Simulation summary

Formula & Space group & Case & Functional & Result & measured \\
\hline
NaAgC₂ & P4/mmm & - & PBEsol & minimum optical phonon frequency ω_min at the Γ point (imaginary modes negative) 90.57 cm-1; relative permittivity ε_r (electronic contribution, averaged over directions) 4.188; direction-averaged n(0) 2.046 & - \\
rhombohedral molybdenum(IV) sulfide & - & [11̄00], [0001] shear strain component = +3.6% & HSE06+D3 & minimum optical phonon frequency ω_min at the Γ point (imaginary modes negative) 300.3 cm-1 & - \\
lithium hydride & R3m & -4.5% equibiaxial strain in (0001) & PBEsol & minimum optical phonon frequency ω_min at the Γ point (imaginary modes negative) 247.5 cm-1; relative permittivity ε_r (electronic contribution, averaged over directions) 4.508; direction-averaged n(0) 2.123; refractive index difference n_e − n_o 0.050 & unstrained LiH (Fm-3m): electronic permittivity = 3.61, refractive index = 1.9 (prism indices at 436-589 nm extrapolated to infinite wavelength) \\
rocksaline MgMoN₂ & - & [0001] axis strained uniaxially by +2% & r2SCAN & minimum optical phonon frequency ω_min at the Γ point (imaginary modes negative) 116.6 cm-1; relative permittivity ε_r (electronic contribution, averaged over directions) 11.02; direction-averaged n(0) 3.319 & - \\
In₃AsO₄ & P6₃ & - & r2SCAN & minimum optical phonon frequency ω_min at the Γ point (imaginary modes negative) 40.08 cm-1; relative permittivity ε_r (electronic contribution, averaged over directions) 6.311; direction-averaged n(0) 2.512 & - \\
Fr3CsBr4F4 & Amm2 & - & PET-MAD-S 1.6 (machine-learned potential) & minimum optical phonon frequency ω_min at the Γ point (imaginary modes negative) 25.23 cm-1 & - \\
enargite Cu₃AsS₄ & - & - & PBEsol & minimum optical phonon frequency ω_min at the Γ point (imaginary modes negative) 60.53 cm-1 & - \\
In2GeTe & I-42d & +0.8% biaxial strain in the (001) plane & SG4 & minimum optical phonon frequency ω_min at the Γ point (imaginary modes negative) 34.61 cm-1 & - \\
PtPb₂ & Fm3̄m & - & LDA & minimum optical phonon frequency ω_min at the Γ point (imaginary modes negative) 100.5 cm-1 & - \\
NaAlSe₂ & C2/c & +0.8% equibiaxial strain in (001) & PBEsol & minimum optical phonon frequency ω_min at the Γ point (imaginary modes negative) 65.07 cm-1 & - \\
CsIrS₂ & R3̄m & - & SevenNet-l3i5 (machine-learned potential) & minimum optical phonon frequency ω_min at the Γ point (imaginary modes negative) 53.01 cm-1 & - \\
cubic perovskite BaNbO₃ & - & - & PBEsol & minimum optical phonon frequency ω_min at the Γ point (imaginary modes negative) 129.3 cm-1 & - \\